First-principles data

Calculations on Zn₃Mg₂O₅ (I-4m2) with DFT (LDA) yield a calculated min. direct gap of 1.286 eV. As measured, Zn0.6Mg0.4O (alloy, wurtzite, P63mc) has an optical gap of 4.35 eV (film, 298 K, direct-gap plot, excitonic edge, barrier layer, optical transmittance). With DFT-PBE, we obtain for cubic perovskite potassium manganese fluoride (remark: not the ground state) a Poisson's ratio (Hill) of 0.315, a polycrystalline longitudinal sound velocity of 5.474 km s⁻¹, a shear sound speed (polycrystalline) of 2.844 km s⁻¹ and a θ_D from the mean sound velocity of 381.5 K. In experiments on KMnF3 (Pm-3m), the Poisson's ratio is 0.294 (cubic perovskite, 298 K, Hill average of single-crystal elastic constants, ultrasonic pulse), the longitudinal speed of sound is 5.62 km/s (perovskite structure, polycrystal), the transverse speed of sound is 3.014 km/s (perovskite, single crystal, 298 K, Hill average of single-crystal constants, ultrasonic pulse) and the Debye temperature is 408.7 K (cubic perovskite, 298 K, from elastic constants, from room-temperature elastic constants, Hill average, ultrasonic pulse). Calculations on TiZr₂N (P6₃/mmc) with DFT-r2SCAN (remark: doubtful: it includes the strain energy of another functional's geometry) yield a ΔE_f of -0.94 eV atom⁻¹. With DFT (LDA), we obtain for Ni₃Co (I4/mmm) (under uniaxial strain of +2% in the [001] direction) a net spin moment of 0.85 μ_B/atom. Experiment gives unstrained Ni3Co (alloy, Fm-3m) a saturation moment per atom of 0.9625 μB (magnetic induction). With r²SCAN+D3(BJ), we obtain for Al5PAs4 (R3m) (on the lattice of Ga5PAs4) an electron effective mass m* of 0.32 m_0. Calculations on VTiN₂ (Pmm2) ((010) biaxial strain, ε_∥ = +2%, ε_⊥ = 0) with LDA (VWN) yield an electronic density of states near the Fermi level (within about 0.2 eV) of 0.832 states/eV per atom and an average electron speed at the Fermi level of 2.014 10⁵ m/s. Calculations on VAu₂O₃ (C2/c) with PBE+U yield a maximum atom-resolved spin moment of 0.530 Bohr magnetons. With PBE0@PBE, we obtain for GaAlO3 (Cm) a calculated min. direct gap of 5.907 eV. As measured, GaAlO3 (alloy, R-3c) has a band gap of 6.45 eV (film, XPS energy-loss onset). Calculations on nickel oxide (NiO) (Cmc2₁) with DFT-PBEsol yield an electronic density of states near the Fermi level (within about 0.4 eV) of 1.087 states/eV per atom and a maximum atom-resolved spin moment of 0.760 Bohr magnetons. Measurements on NiO (rock salt, Fm-3m) find an ordered moment of 2 μB (for Ni). Calculations on Cr₃KO₈ (C2/m) (under uniaxial strain of -1% in the [001] direction) with DFT-PBEsol yield a longest Cr bond length in the first coordination shell of 1.919 Å and a mean ε_trans of 0.199 %. Calculations on TiCrCSi (R3m) with DFT-r2SCAN yield an electronic density of states near the Fermi level (within about 0.2 eV) of 0.918 states/eV per atom and an average electron speed at the Fermi level of 2.396 10⁵ m/s. Calculations on GeGa₂Te₄ (I-4m2) with DFT-PBEsol yield a lowest Γ-point phonon frequency excluding acoustic modes (imaginary reported as negative) of -40.03 cm^-1. Calculations on Au3Cu4 (Imm2) (+2% biaxial strain in the (001) plane, other dimensions held) with DFT-PBE yield an electronic density of states near the Fermi level (within about 0.2 eV) of 0.281 states/eV per atom. With DFT (LDA), we obtain for SnCdSSe (R3m) a ΔE_f of -0.46 eV atom⁻¹. Calculations on Y₂SSe₂ (P-6m2) with DFT-PBE yield a hole effective mass m_h* harmonically averaged over directions of 0.289 m_0. Calculations on Al₃Ga₅N₈ (Cm) with DFT-PBEsol yield a cell length a of 10.24 Å, a lattice constant b of 6.309 Å, a c-axis lattice parameter of 7.487 Å, a crystallographic density D_x of 5.097 g/cc, a mean NN distance of 1.913 Å and a β (conventional cell) of 133.1 deg. With DFT-PBE, we obtain for lead zirconate (PbZrO₃) (Pm-3m) (constrained to the PbTiO₃ lattice) a mean NN distance of 2.149 Å and a mean distance between the zirconium site and the 6 closest atoms of 1.984 Å. With DFT-HSE06, we obtain for PbGe₂C₃ (P3m1) (constrained to the PbSi₂C₃ lattice) (remark: doubtful: the pseudopotential, basis or grid may have caused an error) a calculated VBM–CBM gap of 1.59 eV. Calculations on Ni3Fe (R-3m) with DFT-PBEsol yield a cell length a of 2.460 Å, a c-axis lattice parameter of 24.18 Å, a crystallographic density D_x of 9.117 g/cc and a mean NN distance of 2.460 Å. With GFN1-xTB (tight binding), we obtain for GeSi₇C₈ (P3m1) a c13 of 82.82 GPa, a c33 of 441.0 GPa, a c44 of 110.9 GPa, a Poisson's ratio (Hill) of 0.230, an empirically estimated Vickers hardness of 19.83 GPa and a polycrystalline longitudinal sound velocity of 10.62 km s⁻¹. With DFT-r2SCAN, we obtain for Ga2AlBN4 (Cm) (remark: doubtful) a hole effective mass m_h* harmonically averaged over directions of 0.654 m_0. Calculations on MoNbN₂ (P3m1) with PET-OMat-S (machine-learned potential) yield a K_0 of 317 GPa. With PET-MAD-S 1.6 (machine-learned potential), we obtain for half-Heusler zirconium nickel tin (+2% equibiaxial strain in (001)) an energy relative to the unstrained structure of 11.63 meV/atom and an average in-plane normal stress (+ tensile, − compressive) of 4.783 GPa. Calculations on tantalum digermanide (TaGe₂) (I4/mmm) with DFT-PBEsol yield an electronic density of states near the Fermi level (within about 0.2 eV) of 0.273 states/eV per atom and an average electron speed at the Fermi level of 7.903 10⁵ m/s. With DFT-PBEsol, we obtain for LiZn2 (P6/mmm) a c13 of 16.50 GPa, a c33 of 112.6 GPa, a c44 of 17.40 GPa, a Poisson's ratio (Hill) of 0.263, a polycrystalline longitudinal sound velocity of 4.378 km s⁻¹ and a shear sound speed (polycrystalline) of 2.484 km s⁻¹. Calculations on beta-Si3N4 (P63/m) (started as P63/m) with DFT (LDA) (remark: doubtful: it includes the strain energy of another functional's geometry) yield a ΔE_f of -1.51 eV atom⁻¹. Experiment gives it a formation enthalpy of -828 kJ/mol (powder, 298.15 K, fluorine combustion calorimetry). Calculations on Y6InGaC2 (Fm-3m) with DFT-PBEsol yield a ΔE_f of -0.55 eV atom⁻¹. With DFT-PBEsol, we obtain for VZrN₂ (P-3m1) (-1.5% equibiaxial strain in (0001)) an out-of-plane strain normal to (0001) of 1.016 %. Calculations on TaHfSr₂O₆ (C2/m) with DFT-PBEsol yield a crystallographic density D_x of 7.926 g/cc, a mean NN distance of 2.130 Å, a cell length a of 9.883 Å, a lattice constant b of 5.713 Å, a c-axis lattice parameter of 5.746 Å and a β (conventional cell) of 125.5 deg. Calculations on Al₈As₇P (Pmm2) with DFT-PBE (remark: doubtful) yield an electron effective mass m* of 0.39 m_0. Calculations on TiGeSi₂O₈ (P3m1) with DFT (LDA) yield an electron effective mass m* of 3.59 m_0. Calculations on Ga₄AlBN₆ (P3m1) with MACE-MPA-0 (machine-learned potential) (remark: without LO-TO splitting) yield a highest phonon wavenumber at q = 0 (without LO–TO splitting) of 986 cm^-1.